First-principles data

a learned potential run on Ta2VC2 [R-3m], pair: Ta V finished: cost of the cheapest exchange of two atoms by a learned potential, in cells that it relaxed and DFT didn't = -0.02 eV, height of the lowest other order in the smallest cells, or in any if it lies clearly below the crystal, by a learned potential, in cells that it relaxed and DFT didn't = -34 meV per atom
r²SCAN run on Mo8Zn56F [F-43m], no spin finished: density = 7.97 g/cm³, cohesive energy = 2.00 eV/atom, states at Fermi level = 0.278 per eV per atom
r²SCAN run on Zn4Sn3MoP16O48 [P1] (remark: the magnetic order is undecided) finished: net magnetic moment = 0.06 μB/atom
r2SCAN+rVV10 run on Hf4BaSe8 [R-3m] finished: net magnetic moment = 0.00 μB/atom
r2SCAN+rVV10 run on indium monosulfide [P6_3/mmc] finished: shear modulus = 17 GPa, Young's modulus = 44 GPa
r²SCAN run on (1 0 3) In3HfMg2 surface [P4/mmm] finished: work function = 3.96 eV
r²SCAN run on Ca5Ga2N4 [Cmce] finished: density = 3.43 g/cm³, energy above competing phases = -10 meV/atom, cohesive energy = 4.14 eV/atom, states at Fermi level = 0.22 per eV per atom; vs lab value: Ca5Ga2N4 (phase not stated): density 3.42 g/cm³ (orthorhombic, X-ray density)
RPBE run on (1 0 0) RhW surface [Pmma], slab: large finished: adsorption energy of H2O by RPBE = -0.33 eV, adsorption energy of NH3 by RPBE = -0.70 eV, adsorption energy of H2O less that of NH3 by RPBE = 0.38 eV
r2SCAN+rVV10 run on ZnCuKTe2 [I-4m2] finished: theoretical least direct gap = 1.42 eV
r2SCAN+rVV10 run on (11-20) ZnMgSeS surface [P3m1] finished: ionization energy = 6.19 eV
HSE run on Bi2Se3O10 [C2/c] finished: net magnetic moment = 0.00 μB/atom
optB88-vdW run on Ca2Cu [Pnma], (001) surface finished: surface energy = 0.47 J/m2
r²SCAN run on W2ThSi2C [P4/mmm] finished: volume = 16.0 Å³/atom
GGA-PBEsol run on Hf5Si3 [P6_3/mcm], compare: mixture finished: band gap in PBEsol = 0.00 eV
r²SCAN run on ZrHf4N5 [R-3m] finished: density = 12.25 g/cm³, energy above competing phases = 150 meV/atom, cohesive energy = 7.30 eV/atom, states at Fermi level = 0.32 per eV per atom
r²SCAN run on Zr5C4O [R-3m] finished: density = 6.67 g/cm³, energy above competing phases = 49 meV/atom, cohesive energy = 7.57 eV/atom, states at Fermi level = 0.30 per eV per atom
r²SCAN run on CaGdO2 [R-3m] finished: volume = 14.1 Å³/atom
r2SCAN+rVV10 run on (1 0 -2) SiC6P2H18Cl4 surface [P2_1/c] finished: surface energy = 0.12 J/m2
r2SCAN+rVV10 run on Li3Sb17S27 [P1], point defect Vac(S)^0 finished: change of the net moment by a vacancy = 0.00 μB
r²SCAN run on Ga2Ag6Ba [P4/mmm] finished: bulk modulus = 67 GPa
r²SCAN run on DyHfF7 [P21] finished: density = 5.72 g/cm³, energy above competing phases = 17 meV/atom
r²SCAN run on (1 0 1) W2Rb3N5 surface [I4_1] (remark: may be polar) finished: surface energy = 0.82 J/m2
r²SCAN run on (2 1 1) W5Si3-type Cr5Si3 surface, no spin finished: surface energy = 2.62 J/m2
r²SCAN run on (1 0 7) Ta3Si4 surface [I4/mmm] finished: work function = 4.63 eV
r2SCAN+rVV10 run on NaTbP2S6 [P-1] finished: formation energy = -1.10 eV/atom
r2SCAN, against HSE06's band edges run on CdCu2GeTeS3 [Cm], point defect Fe(Ge) finished: defect's donor level, below the conduction-band bottom = 1.18 eV, defect's acceptor level, above the valence-band top = 0.13 eV, defect's deepest level, from the nearer band edge = 0.13 eV
r²SCAN run on Mn8Ge [I4/mmm], no spin finished: density = 8.72 g/cm³, cohesive energy = 2.86 eV/atom, states at Fermi level = 1.142 per eV per atom
HSE run on MnTe7S8O32 [P1] finished: volume = 15.2 Å³/atom
r²SCAN run on (0 3 1) Au3Ba6Sb surface [Amm2] finished: surface energy = 0.41 J/m2
r2SCAN+rVV10 run on Sb4Se3S3 [P2_1/m] finished: theoretical band gap = 1.17 eV; vs lab value: Sb4Se3S3 (alloy, Pnma): band gap 1.33 eV (nanostructure, optical absorption)
r2SCAN+rVV10 run on Ag3Sb4Te8 [R-3m] finished: density = 6.98 g/cm³, energy above competing phases = 10 meV/atom, cohesive energy = 2.82 eV/atom, states at Fermi level = 0.36 per eV per atom
r2SCAN+U run on vanadium monoxide [Pmmn] finished: net magnetic moment = 0.00 μB/atom